{"formula": "ringwoodite (dimagnesium silicate)", "case": "-2.4% biaxial strain in the (001) plane", "xc": "optPBE-vdW", "average volume per atom [Å3/atom]": 9.3, "experimental value": "unstrained Mg2SiO4 (Fd-3m): volume 9.36 Å³/atom (diffraction)"}
{"formula": "Nb₂TiSiC₄", "sg": "P3m1, No. 156", "case": "+4.5% shear strain between [1-100] and [0001]", "xc": "PET-OMat-S (machine-learned potential)", "remark": "without LO-TO splitting", "ω_max(Γ) [cm⁻¹]": 697}
{"formula": "ordered V₅In₀.₅Ga₀.₅", "sg": "C2/m, No. 12", "case": "+2% biaxial strain in the (100) plane, other dimensions held", "xc": "PET-OMAD-S (machine-learned potential)", "strain energy [meV per atom]": 11.92, "⟨σ_∥⟩ (tension positive) [GPa]": 6.718}
{"formula": "YHfN2", "sg": "R-3m", "xc": "optB88-vdW", "remark": "without LO-TO splitting", "ω_max(Γ) [cm⁻¹]": 552}
{"formula": "W₂IrNi", "sg": "Pmm2, No. 25", "case": "+3% uniaxial strain along [100], other dimensions held", "xc": "GGA-PBEsol", "calculated VBM–CBM gap [eV]": 0.00}
{"formula": "Sc₄O₂SbTe", "sg": "P6̄m2, No. 187", "xc": "GGA-PBEsol", "remark": "without LO-TO splitting", "ω_max(Γ) [cm⁻¹]": 377}
{"formula": "RbAu₃Te₂", "sg": "P3̄m1, No. 164", "xc": "LDA", "remark": "doubtful: it relaxed to a cell whose proportions differ from the given one's by over 8%", "stiffness matrix element C13 [GPa]": 18.96, "stiffness matrix element C33 [GPa]": 15.83, "stiffness matrix element C44 [GPa]": 19.92, "Poisson's ratio ν_H in the Hill approximation": 0.292, "speed of sound (longitudinal, polycrystalline) [km s⁻¹]": 1.926, "polycrystalline transverse sound velocity [km s⁻¹]": 1.044}
{"formula": "rhombohedral perovskite lanthanum gallium oxide", "case": "+3.6% uniaxial strain along [1-100], other dimensions held", "xc": "r²SCAN", "lowest Γ-point phonon frequency excluding acoustic modes (imaginary reported as negative) [cm⁻¹]": 48.88, "relative permittivity ε_r (electronic contribution, averaged over directions)": 4.684, "long-wavelength index of refraction (isotropic average)": 2.164}